LiO in Immm was studied in HSE06 hybrid DFT, where its calculated band gap E$_{g}$ equals 4.24 eV. In the lab, LiO (P63/mmc) shows an optical gap of 3.0 eV (powder, 295 K, UV/Vis diffuse reflectance). Cs$_{3}$RbN$_{6}$Br$_{2}$ in P4 was studied in DFT-LDA, where its cell volume per atom equals 24.2 Å3/atom. Within BEEF-vdW, α′-Ga$_{2}$S$_{3}$ in Cc is found to have a cell volume per atom of 23.0 Å3/atom. Experimentally, it has a volume of 21.34 Å³/atom (294 K, diffraction). Within AM05, PbWO$_{5}$ in Cm is found to have a cell volume per atom of 15.5 Å3/atom. GeBi$_{2}$STe$_{3}$ in R3m was studied in DFT-LDA (remark: doubtful: the gap is so narrow that the bands may be inverted), where its effective mass of electrons equals 0.41 m₀. CoVO3 in R-3 was studied in SCAN+rVV10, where its total magnetic moment per atom equals 0.49 μ_B/atom. Within r²SCAN+D3(BJ)-ATM, HfTi$_{2}$SiC$_{4}$ in P3m1 ((0001) in-plane biaxial strain of -0.8%) is found to have a lowest zone-center optical phonon frequency (negative if imaginary) of 70.24 1/cm. Within r2SCAN meta-GGA, PdNi2Ge4 in R-3m is found to have an E$_{f}$ of -0.23 eV/atom.